According to Meep, on r2SCAN, MgRh3O6 in P2/m has an extinction ratio of the wire-grid polariser at a wavelength of 365 nm of 23.7 dB and a transmission of the wire grid at 365 nm of 67 %. According to HSE06 hybrid DFT, La3Cu3Sb4 in I-43d has a ΔEf of -1.00 eV per atom. At the r2SCAN meta-GGA level, BaMnO4 (barium manganate(VI)) in Pnma shows an average volume per atom of 15.2 A^3/atom. Measurements on BaMnO4 (Pnma) find a volume of 15.10 Å³/atom (diffraction). According to an optimally tuned hybrid with spin-orbit coupling, Ba4ZrO6 in R-3c has a calculated VBM–CBM gap of 5.24 eV. According to r2SCAN meta-GGA, Sc2PdAl in Fm-3m has a ΔEf of -0.65 eV per atom. According to evGW0 from r2SCAN, CaMg(AsO4)F in C2/c has a smallest direct gap from eigenvalue self-consistent GW0 of 8.20 eV. At the DFT (PBEsol) level, the (010) surface plane of LaAg4Ga2 in Cmmm shows a work function φ of 3.98 eV. At the r2SCAN+U with independent particles and r2SCAN+U's gap, where absorption reaches 1 per μm level, Fe11TiO16 in Pnnm (remark: by direct transitions alone, 0.35 eV above the indirect gap) shows a photon energy at α = 1 × 10⁴ cm⁻¹ of 1.24 eV. At the r2SCAN+rVV10 level, Cs2ZnZrSe4 in Fddd shows a calculated VBM–CBM gap of 2.89 eV. According to r2SCAN meta-GGA, Rh3Sb in Pmmn has a transport spin polarisation Pt (negative for minority spin) of -7 %, a smallest principal plasma frequency of 3.55 eV, an ωp (maximum over directions) of 3.99 eV, a ρλ product of 11.1 10⁻¹⁶ Ω m², a product of bulk resistivity and mean free path along the most favourable axis of 10.2 10⁻¹⁶ Ω m² and a resistivity–mean free path product along the least favorable axis of 13.3 10⁻¹⁶ Ω m². According to HSE06 hybrid DFT, HoAlO3 in Pm-3m (remark: 4f levels left out) has a calculated smallest valence-to-conduction band separation at the same k-point of 5.17 eV and a calculated band gap with SOC of 4.45 eV. At the HSE06 hybrid DFT level, spinel ZnSc2S4 shows a ΔEf of -1.81 eV per atom. According to DFT (PBEsol), CaAuP in P63/mmc has a bulk elastic modulus of 78 GPa. At the B3LYP level, HP3-silicon(IV) sulfide shows a calculated VBM–CBM gap of 4.82 eV. According to r2SCAN meta-GGA, marcasite-type FeP2 in Pnnm has a ΔEf of -0.43 eV per atom. In the lab, it shows a formation enthalpy of -42 kcal/mol (298 K). At the r2SCAN meta-GGA level, Zr2Ga3 in Fdd2 shows a bulk elastic modulus of 122 GPa.